Computed values

- rhombohedral CsS3Cl (space group R3m, #160): AM05 average volume per atom 40.6 Å^3/atom
- orthorhombic NbNi3 (space group Pmmn, #59), -2% uniaxial strain along [100]: r²SCAN+rVV10 average volume per atom 11.8 Å^3/atom [experimental value: unstrained NbNi3 (Pmmn): volume 12.44 Å³/atom (diffraction)]
- cubic YGaO3 (space group Pm-3m, #221): rSCAN average volume per atom 11.2 Å^3/atom
- cubic SrCaFeSnO6 (space group F-43m, #216): r2SCAN average volume per atom 12.2 Å^3/atom
- cubic EuB6 (space group Pm-3m, #221): PET-OMat-S (machine-learned potential) average volume per atom 10.3 Å^3/atom [experimental value: volume 10.51 Å³/atom (diffraction)]
- orthorhombic FeMn (space group Pmma, #51): PBEsol average volume per atom 10.0 Å^3/atom
- orthorhombic CrSn (space group P212121, #19): r2SCAN average volume per atom 19.8 Å^3/atom
- Ga7P6Sb (space group R3m): PET-OMat-S (machine-learned potential) average volume per atom 22.0 Å^3/atom
- Ag2Sb2MnSe6 (space group C2/m): MACE-MPA-0 (machine-learned potential) average volume per atom 24.6 Å^3/atom
- InBi3Se2Te4 (space group Imm2): r2SCAN average volume per atom 31.4 Å^3/atom
- BaLaSe2F (space group P4/nmm): PBEsol average volume per atom 27.4 Å^3/atom
- tetragonal Ta3Pb (space group I-42m, #121): r²SCAN+SOC average volume per atom 20.0 Å^3/atom